First-principles data

[r2SCAN] Er3Rh3Ga8 (space group Immm): volume = 17.5 Å³ per atom
[r2SCAN] K2MoO4 (space group C2/m, no. 12): volume = 18.1 Å³ per atom [experiment: volume 18.21 Å³/atom (diffraction)]
[r2SCAN] Ti2VC2 (space group C2/m, no. 12): volume = 11.5 Å³ per atom
[r2SCAN+rVV10] CsTbMgTe3 (space group Cmcm): volume = 37.2 Å³ per atom
[r2SCAN] La6Ir3Ag (space group P21/m, no. 11): volume = 30.3 Å³ per atom
[r2SCAN] HfW15C16 (space group Fmm2, no. 42): volume = 10.6 Å³ per atom
[r2SCAN+rVV10] RbNaHg4 (space group P6/mmm): volume = 28.9 Å³ per atom
[HSE06] Cu6SnWS8 (space group P-4m2): volume = 19.3 Å³ per atom
[HSE06] double perovskite Ba2ZnMoO6: volume = 13.3 Å³ per atom
[r2SCAN+rVV10] Ba2SiTe2Se2 (space group P21/m, no. 11): volume = 33.2 Å³ per atom
[r2SCAN] Mn5Fe5Si6 (space group Amm2, no. 38): volume = 12.0 Å³ per atom
[r2SCAN] LaMg11Ni (space group C2/m): volume = 22.3 Å³ per atom
[HSE06] Hg8Cd7RhO16 (space group C2/m, no. 12): volume = 16.2 Å³ per atom
[r2SCAN+rVV10] GeCN3H6I3 (space group P21/c, no. 14): volume = 18.1 Å³ per atom [experiment: volume 18.71 Å³/atom (293 K, diffraction)]
[HSE06] In12NbSb3O28 (space group C2/m, no. 12): volume = 12.1 Å³ per atom
[HSE06] Sr2Ca(BO3)2 (space group C2/m, no. 12): volume = 12.6 Å³ per atom